## Fr2AgBiBr6 (space group Fm-3m)
GAM results
computed band gap: 1.64 eV

## Pb₃Sn₂SeTe₄ (space group #107), at 6 GPa
TASK results
computed band gap: 0.38 eV

## CsRbSn2O3 (space group R-3m), at 3 GPa
GGA-PBEsol results
computed band gap: 0.65 eV

## Nb5Sn (space group Cmmm)
HSE results
computed band gap: 0.00 eV

## Mo2CuB2 (space group Immm)
r²SCAN results
computed band gap: 0.00 eV

## AgCuGa₂S₂Te₂ (space group #5)
optB88-vdW+U results
computed band gap: 0.57 eV

## CdZn5S4Se2 (space group P3m1), +6.75% shear strain between [0001] and [11-20]
DD-PBE0 results
computed band gap: 2.57 eV

## Mg3HgS4 (space group Cmmm)
AK13 results
computed band gap: 1.06 eV

## Cu3Au-type PdCu₃, at 1.5 GPa
DFT-LDA results
computed band gap: 0.00 eV
measured: PdCu3 (Fm-3m) at ambient pressure: band gap 0 eV (a metal, no gap)

## AlSiTe₃ (space group #12), +1.5% biaxial strain in the (001) plane, other dimensions held
evGW@r²SCAN results
computed band gap: 1.94 eV

## Cs₂CaCd₂Se₄ (space group #12), -2% biaxial strain in the (010) plane
HSE results
computed band gap: 2.43 eV

## ceria (CeO₂) (space group #225)
HSE results
computed band gap: 3.51 eV
measured: band gap 3.2 eV (fluorite, single crystal, UV-visible absorption)